lanthanum copper oxide La3Cu2O7 (Cmcm, no. 63); r2SCAN+U; largest atomic moment 0.72 μB; magnetisation 0.00 T; lead of parallel spins over the best other order -216 meV per magnetic atom
vanadium aluminum arsenide V2AlAs3 (Amm2, no. 38); r2SCAN+rVV10; formation energy -0.58 eV per atom
La6VN (Cmcm); r²SCAN; density 5.90 g/cm³; cohesive energy 4.48 eV/atom; states at Fermi level 0.83 per eV per atom
Ti5Mn4Ga (P4/mmm); PBEsol; bulk modulus 174 GPa
Sr8Ni4O15 (P-4m2); r²SCAN (remark: the magnetic order is undecided); magnetic moment 0.00 μB per atom
potassium niobium molybdenum oxide KNbMoO6 (P4bm, no. 100), (100) slab; r2SCAN+rVV10; surface energy 0.75 J/m²
trigonal SrGe2; r2SCAN+rVV10; bulk modulus 54 GPa
barium strontium bromide Ba6SrBr14 (R-3, no. 148); the RPA on formation and cohesion (on r2SCAN's orbitals); formation energy by the RPA -2.54 eV per atom; cohesive energy by the RPA 3.91 eV per atom
ScZrTa3Os5 intermetallic (R3m, no. 160), (11-20) slab; r²SCAN; surface energy 2.23 J/m²
copper beryllium oxide Cu2Be2O5 (P1, no. 1); r²SCAN; largest atomic moment 0.60 μB
Cu8Al4CrGeO14 (Cm, no. 8); r²SCAN; volume 10.3 Å³ per atom
TiNbCrMnNi (P21/m, no. 11); r²SCAN; calculated band gap 0.00 eV
barium iron oxide BaFe12O19 (P63mc, no. 186); r²SCAN; calculated band gap 0.86 eV
calcium yttrium telluride CaY2Te4 (C2/m, no. 12); r2SCAN+rVV10; magnetic moment 0.00 μB per atom
V3FeCoPd2Zn (P4mm, no. 99), double counting: fixed, bands: pbesol, kelvin: 600; PBEsol+DMFT at 600 K with a fixed double counting, paramagnetic; paramagnet's gap by DMFT 0.0 eV; mass enhancement by DMFT 1.79; electronic heat capacity coefficient γ by DMFT, per formula unit 42.7 mJ/(mol K²); paramagnet's largest lasting local moment along one axis by DMFT 0.75 μB; largest instantaneous local moment along one axis by DMFT 2.09 μB
Sr3La2Sb4 (Pc); HSE06; calculated least direct gap 0.63 eV; density 5.39 g/cm³
iron germanide Fe9Ge (C2, no. 5), (100) slab, alternate slab termination; r²SCAN; work function 4.50 eV
HfFe3Co4 intermetallic (Im-3m, no. 229), double counting: fixed, bands: pbesol, kelvin: 600; PBEsol+DMFT at 600 K with a fixed double counting; magnetic ions' share of the states at the poorer edge of the gap by DMFT, taken as 0 if there is no gap or a wide band sets it 0.00 %; mean lasting moment of the Fe atoms by DMFT 2.47 μB
D8m W5Si3, (100) slab; r²SCAN; surface energy 2.48 J/m²
bismuth indium oxide BiInO3 (P-1, no. 2); r²SCAN; shear modulus 40 GPa; Young's modulus 103 GPa
Ti4MnIn2Ga intermetallic (Pmmm, no. 47); r²SCAN; bulk modulus 100 GPa
BiSbS3 (R3m, no. 160), scheme: MBD-FI, parts: layers; HSE06 without dispersion (on r2SCAN+rVV10's structures); exfoliation energy in HSE06 without a dispersion term -2.1 meV/Å²
niobium sulfide NbS (P-6m2, no. 187); r²SCAN; magnetic moment 0.00 μB per atom
CuSiO (C222); r²SCAN; magnetic moment 0.00 μB per atom
AgMoPO4F2 (P-1, no. 2); r2SCAN+rVV10; volume 13.2 Å³ per atom
Co2NiPt intermetallic (P4/mmm, no. 123); r²SCAN; shear modulus 95 GPa; Young's modulus 250 GPa
zinc nickel oxide Zn7NiO8 (Cm, no. 8); r2SCAN+U; formation energy -1.61 eV per atom
tantalum manganese carbide TaMn2C2 (R-3m, no. 166); r²SCAN; density 9.65 g/cm³; cohesive energy 6.17 eV/atom; states at Fermi level 0.267 per eV per atom
zirconium vanadium oxide Zr11VO24 (P1, no. 1); r2SCAN+U; formation energy -3.71 eV per atom
α-SnWO4; HSE06; volume 13.9 Å³ per atom; vs measured: volume 13.65 Å³/atom (diffraction)
calcium vanadium oxide Ca3V2O7 (Cmc21, no. 36); r2SCAN+U; formation energy -2.99 eV per atom
BaCu6Ga6 intermetallic (P4/mbm, no. 127); r²SCAN; density 7.45 g/cm³; cohesive energy 3.48 eV/atom; states at Fermi level 0.252 per eV per atom